DFT results

## Ag7AsS6 in P2_13
DFT-LDA results
E_form: -0.07 eV per atom
experiment: formation enthalpy = -201 kJ/mol, or -0.149 eV per atom (by electromotive force measurements)

## La5Ge3 (lanthanum germanide) in P6_3/mcm
BEEF-vdW, with its ensemble's spread results
E_form: -0.69 eV per atom

## PdH (palladium hydride) in Fm-3m
revPBE results
E_form: 0.01 eV per atom

## zircon DyVO4
BEEF-vdW results
E_form: -3.07 eV per atom

## intermetallic TmAu2 in I4/mmm
MS2 results
E_form: -0.88 eV per atom

## B2 ScCu in Pm-3m, at the r²SCAN equilibrium geometry
RPA results
E_form: -0.27 eV per atom

## ZnAs (zinc arsenide) in Pbca
DFT (PBEsol) results
E_form: -0.11 eV per atom

## WCl4 (tungsten chloride) in C2/m
HSE06, corrected for spin-orbit coupling results
E_form: -0.89 eV per atom
experiment: formation enthalpy = -443.1 kJ/mol (298 K)

## chalcopyrite AgAlSe2 in I-42d
r2SCAN+D4 results
E_form: -0.72 eV per atom

## perovskite GdScO3
revPBE results
E_form: -3.33 eV per atom

## L12 NbRh3
revPBE+D3 results
E_form: -0.56 eV per atom

## Cr23C6 (chromium carbide) in Fm-3m
revPBE results
E_form: -0.05 eV per atom
experiment: formation enthalpy = -87.2 kcal/mol (298 K)